Simulation summary

- CuMnGaS3 (space group P1), spins parallel: DFT-PBEsol magnetic moment per atom 0.8 μB per atom
- In4Al2P5As (space group P3m1), -0.8% isotropic strain within the (0001) plane: DFT-PBEsol average volume per atom 24 Å3/atom
- C4H7I2NS2 (space group Cc), at p = 2.5 GPa: r²SCAN+D3(BJ) average volume per atom 13 Å3/atom; vs experiment: C4H7I2NS2 (Cc) at ambient pressure: volume 15.58 Å³/atom (293 K, diffraction)
- AgCdF3 (space group Pm-3m): MGGAC calculated E_gap 1.6 eV
- Ga2Al2NP3 (space group Cm), +2% biaxial strain in the (100) plane: PET-OMat-S (machine-learned potential) average volume per atom 18 Å3/atom
- Zr3TiO8 (space group I-42m): DFT-HSE06 calculated direct gap E_g,dir 5.254 eV, hole effective mass (harmonic mean over directions) 1.617 m_0
- Ti2Se (space group P63/mmc): PET-MAD-S 1.6 (machine-learned potential) bulk modulus B 114 GPa
- SnSi3C2Ge2 (space group Cm), at 1.5 GPa: DFT-r2SCAN lattice parameter a 11.25 angstrom, lattice constant b 3.159 angstrom, c-axis lattice parameter 7.202 angstrom, volumetric mass density 4.881 g/cm3, mean NN distance 2.069 angstrom
- Sc4AlSiNO8 (space group P21/c): DFT-HSE06 calculated direct gap E_g,dir 5.337 eV, modulus of rigidity (Hill average) 74.83 GPa, Hill Young's modulus E_H 194.9 GPa, ν (Hill average) 0.302, aggregate compressional wave velocity V_P 8.522 km s⁻¹, transverse elastic wave velocity in the polycrystal 4.535 km s⁻¹
- ReTe2 (rhenium ditelluride) (space group Pa-3): rev-vdW-DF2 formation energy 0.2 eV atom⁻¹
- NpNi2 (space group Fd-3m): DFT-HSE06 average DOS within approximately ±0.2 eV of the Fermi level 0.250 states/eV per atom, spin polarization around the Fermi energy -4.32 %, maximum spin magnetic moment on a single atom 3.607 μ_B
- Zn2HgS2Te (space group I-4m2), at p = 3 GPa: DD-r²SCANH calculated E_gap 1.4 eV
- BaS (barium sulfide) (space group Pm-3m), at p = 6 GPa: DFT-r2SCAN (remark: doubtful) hole effective mass (harmonic mean over directions) 0.464 m_0
- YCo2Sb2 (space group I4/mmm): PET-OMat-S (machine-learned potential) lowest optical phonon frequency at Γ (imaginary shown as negative) 52.43 cm^-1
- AgPd2Zn (space group P4/mmm), started as P4/mmm: optB88-vdW average volume per atom 16 Å3/atom
- BaIr (space group Cmcm): DFT-r2SCAN volumetric mass density 8.838 g/cm3, mean NN distance 2.795 angstrom, lattice parameter a 4.982 angstrom, lattice constant b 10.79 angstrom, c-axis lattice parameter 4.608 angstrom, minimum pair distance r_min around Ir sites 2.422 angstrom
- Cr4Zn2CO (space group P-3m1): DFT-r2SCAN (remark: not the ground state; doubtful) formation energy -0.1 eV atom⁻¹
- NaLiZnS2 (space group P3m1): HSE12 calculated E_gap 3.4 eV; vs experiment: NaLiZnS2 (alloy, P-3m1): band gap 3.41 eV (UV-Vis transmission)
- L12 TaCo3 (space group Pm-3m), +2.25% shear strain between [001] and [110]: PET-OMat-S (machine-learned potential) E(ε) − E(0) 3.154 meV per atom, shear stress τ 3.716 GPa
- Cd3ZnSe4 (space group C2/m): DFT-PBEsol average DOS within approximately ±0.2 eV of the Fermi level 0.138 states/eV per atom
- Ni5AlSe2 (space group I4/mmm), +2.25% biaxial (001) strain at constant perpendicular cell length: TASK optical reflectivity at a wavelength of 589 nm 55.19 %, index of refraction n for 589 nm light 2.583, optical extinction coefficient at a wavelength of 589 nm 3.197, index of refraction n for 193 nm light 1.854, optical extinction coefficient at a wavelength of 193 nm 1.377
- Ni4Mo3WO16 (space group C2): DFT-PBEsol magnetic moment per atom 0.3 μB per atom
- BaPb4S5 (space group Immm), lattice fixed to that of BaPb4Se5: DFT-HSE06 mean NN distance 3.041 angstrom, average S-site bond length (6 nearest neighbors) 3.134 angstrom
- AuAg (space group R-3m): WC average volume per atom 17 Å3/atom
- HfTi2Se6 (space group C2/m): SevenNet-l3i5 (machine-learned potential) average volume per atom 24 Å3/atom
- NiTa2O6 (nickel tantalate) (space group P42/mnm): rSCAN maximum spin magnetic moment on a single atom 1.689 μ_B; vs experiment: ordered moment 1.6 μB (for Ni, 1.5 K, neutron powder diffraction)
- Ag8CuIn3 (space group P3m1): SevenNet-0 (machine-learned potential) average volume per atom 20 Å3/atom
- Mg2MnIBr5 (space group Cm), (001)-layered antiferromagnetic order: PBEsol0 magnetic moment per atom 0.0 μB per atom
- Ru6Zn5P (space group Immm): DFT-PBEsol lowest optical phonon frequency at Γ (imaginary shown as negative) 47.79 cm^-1
- Rh3ReAs4 (space group Pm), +2% biaxial (001) strain at constant perpendicular cell length: DFT-HSE06 average DOS within approximately ±0.2 eV of the Fermi level 0.405 states/eV per atom, E(ε) − E(0) 15.97 meV per atom, average in-plane stress (tensile positive) 7.887 GPa
- C8H10ClN3O (space group P-1), at p = 1.5 GPa: rVV10 average volume per atom 9 Å3/atom; vs experiment: C8H10ClN3O (P-1) at ambient pressure: volume 10.06 Å³/atom (150 K, diffraction)
- Li4CoSn2S7 (space group C2): DFT-HSE06 average Li-site bond length (4 nearest neighbors) 2.434 angstrom